First-principles data

crystal & space group & system & method & result & observed \\
\hline
LiAlO2 & R-3m & temperature: 300 & Boltzmann equation in PET-MAD, on a structure that the potential relaxed and DFT didn't & relative coherence contribution to the lattice thermal conductivity at 300 K (BTE, machine-learned potential) 1.86 %; fraction of the scattering of heat-carrying phonons arising from four-phonon (4ph) processes at 300 K in a Boltzmann transport calculation with a machine learning interatomic potential (MLIP) 14.2 %; Λ at κ_cum/κL = 0.5 (MLP-based phonon BTE, 300 K) 15.1 nm; lattice contribution to the a-axis thermal conductivity at 300 K (MLFF + BTE) 29.85 W/(m·K); lattice thermal conductivity κb at 300 K from BTE calculations with an ML potential 29.85 W/(m·K); MLIP-based BTE lattice thermal conductivity along c at 300 K 10.50 W/(m·K) & LiAlO2 (P41212): thermal conductivity 13.5 W/(m K) (300 K, experimental value quoted from Ortiz et al.) \\
RhIrSe3 & Pca2_1, orthorhombic & - & r2SCAN+rVV10 & bulk modulus 152 GPa & - \\